DFT results

## Sr6Hg4Si (space group P4/mmm)
DFT-r2SCAN results
cell volume per atom: 32.8 Å3/atom

## NaSrN (space group P4/nmm, No. 129)
rev-vdW-DF2 results
cell volume per atom: 17.2 Å3/atom

## Sr2GaSbO6 (space group I4/m)
DFT-HSE06 results
cell volume per atom: 12.2 Å3/atom

## SbBr3 (space group R3c, No. 161)
r2SCAN+D3 results
cell volume per atom: 36.0 Å3/atom
experiment: SbBr3 (P212121): volume = 34.39 Å³/atom (diffraction)